Simulation summary

DFT-PBEsol gives TaMo$_2$ in Fd$\bar{3}$m a density of electronic states g(E) within roughly 0.4 eV on either side of the Fermi level of 0.969 states/eV per atom. LDA (VWN) gives L12 MnNi$_3$ a density of electronic states g(E) within roughly 0.4 eV on either side of the Fermi level of 1.234 states/eV per atom, a spin polarization near the Fermi level of 26.63 % and a maximum local spin moment of 2.857 Bohr magnetons. In the lab, it shows an ordered moment of 3.2 μB (for Mn, ordered alloy). DFT-PBEsol gives Y2SnGe in Amm2 (1 + 1 superlattice) a density of electronic states g(E) within roughly 0.4 eV on either side of the Fermi level of 0.527 states/eV per atom, a shear modulus (VRH average) of 47.35 GPa, a Young's modulus (Voigt–Reuss–Hill average) of 118.3 GPa, a frequency of the highest optical mode at Γ in the computed cell of 197.6 cm⁻¹, a ν$_{VRH}$ of 0.249 and a longitudinal sound speed in the polycrystalline material of 4.743 km/s. DFT-r2SCAN gives fct CoPt a density of electronic states g(E) within roughly 0.4 eV on either side of the Fermi level of 0.834 states/eV per atom, a spin polarization near the Fermi level of -63.38 % and a maximum local spin moment of 2.114 Bohr magnetons. Experimentally, CoPt (P4/mmm) has an ordered moment of 1.7 μB (for Co, on a powder).